{"compound": "orthorhombic tridymite (SiO2)", "space_group": "C2221", "method": "HISS", "calculated band gap [eV]": 8.38, "experimental value": "SiO2 (phase not stated): band gap 9.0 eV (indirect)"}
{"compound": "ZrTiO4", "space_group": "C2", "system": "+3% biaxial strain in the (001) plane, other dimensions held", "method": "evGW0@PBEsol", "calculated band gap [eV]": 5.33, "experimental value": "unstrained ZrTiO4 (alloy, Pbcn): band gap 3.65 eV (diffuse reflectance at room temperature)"}
{"compound": "ordered Sc0.25In0.375Ga0.375N", "space_group": "P3m1", "method": "HSE06", "calculated band gap [eV]": 1.58}
{"compound": "ZnTe (zinc telluride)", "system": "+1.6% strain applied along the [111] axis", "method": "HSE06", "calculated band gap [eV]": 2.15, "experimental value": "unstrained ZnTe (F-43m): band gap 2.26 eV (298 K)"}